First-principles data

Neutral V_Mo (next to 6 S) in Mo3S6Se2Ti (Pmm2) (24-atom cell, from the pure elements) was studied in mBEEF (remark: doubtful: it includes the strain energy of another functional's geometry), where its defect formation energy equals 4.17 eV. the Ge2Sn (110) surface (Cmcm) (8.2 Å film, hydrogen-capped) was studied in r²SCAN+SOC, where its VBM depth below vacuum equals 4.70 eV. Zn_Ge in BiGe2Ti5 (Fmmm) (1 in 8) was studied in HSE06 hybrid DFT, where its DOS near E_F (about ±0.4 eV) equals 0.711 states/eV per atom. Within HISS, the (001) surface of Ca4In2O (I41/amd) (13.7 Å film) (remark: doubtful: it includes the strain energy of another functional's geometry) is found to have a surface energy of 0.80 J/m^2. Neutral C_i in IrNi4Pd3Si8 (Cm) (32-atom cell) was studied in HISS, where its DOS near E_F (about ±0.4 eV) equals 0.194 states/eV per atom. Cd4HgO5 (I4/m) was studied in N12 (remark: doubtful: it includes the strain energy of another functional's geometry), where its formation energy per atom equals -0.81 eV atom⁻¹. Within MS1, a 2D sheet of GaS (C2/m) (1 layer) is found to have a VBM depth below vacuum of 6.11 eV. In the lab, GaS (P63/mmc) shows an ionisation energy of 6.5 eV (ultraviolet photoemission in ultrahigh vacuum). Within vdW-DF-C09, HfTiMoNi (P4mm) is found to have a cell volume per atom of 15.5 Å3/atom. Pt_Rh in BiF6Rh (R-3) (1 in 4) was studied in r²SCANh, where its calculated max. energy gap near E_F equals 1.965 eV, its calculated energy of the lowest unoccupied state relative to the highest occupied state equals 1.965 eV, its total spin moment m_s of the cell equals 1 μB and its maximum atom-resolved spin moment equals 0.629 μB. Hg_Ga in GaMg2N4Sb (Pmn21) (1 in 4) was studied in PBEsol+U, where its total spin moment m_s of the cell equals 0.999 μB and its maximum atom-resolved spin moment equals 0.276 μB. the Ag2GeSiSr (100) surface (I4mm) (6.6 Å film) was studied in rev-vdW-DF2, where its WF equals 4.06 eV. Within HSE06 hybrid DFT, S_Se (site 1 of 3) in Ge3La8Se5 (R-3m) (1 in 10) is found to have an energy of substitution of -0.18 eV. InGa7Te4S4 (P3m1) was studied in r²SCAN+D3(BJ), where its calculated energy of the lowest unoccupied state relative to the highest occupied state equals 0.026 eV. Within GGA-PBEsol, the Ag2Cu5 (0001) surface (R-3m) (14.8 Å film) is found to have a DOS near E_F (about ±0.2 eV) of 0.309 states/eV per atom. A sheet of NbWMoSe6 (Cm) (1 layer) was studied in rev-vdW-DF2, where its WF equals 5.55 eV. the GeNiV (010) surface (P21/m) (8.1 Å film) was studied in GGA-PBEsol, where its surface energy equals 2.19 J/m^2. Within GGA-PBEsol, O2RbSb (C2/c) is found to have a formation energy per atom of -1.53 eV atom⁻¹. the AgAuMg2 (110) surface (Fm-3m) (9.2 Å film) was studied in r2SCAN meta-GGA, where its surface energy equals 0.94 J/m^2. Sn_Ti (site 1 of 3) in Ga6NTi10 (P-31m) (1 in 20) was studied in r2SCAN meta-GGA, where its lattice parameter a equals 7.595 angstrom, its unit-cell edge length c equals 5.270 angstrom, its average bond length at the dopant site (8 nearest neighbors) equals 2.758 angstrom and its volume change per atom equals 1.062 %. Br substituting for Te (next to 2 Cd and 2 Zn) in Cd3Zn2SeTe4 (F222) (1 in 12) was studied in PET-OMat-S+D3(BJ) (machine-learned potential), where its energy of substitution equals -0.08 eV. Within HSE06 hybrid DFT, As_C in AlCOY (P63mc) (1 in 8) is found to have a calculated max. energy gap near E_F of 1.645 eV and a calculated energy of the lowest unoccupied state relative to the highest occupied state of 0.000 eV. Within r2SCAN meta-GGA, the (101) surface of La2PdO2 (I4/mmm) (11.3 Å film) is found to have a surface energy of 0.62 J/m^2. Within WC, a neutral Sb-on-In antisite (site 1 of 3) in In3Au4Sb3Bi2 (Cm) (36-atom cell) is found to have a DOS near E_F (about ±0.4 eV) of 0.386 states/eV per atom. Cr2FePtZr8 (C222) was studied in MACE-MPA-0 (machine-learned potential), where its formation energy per atom equals -0.13 eV atom⁻¹.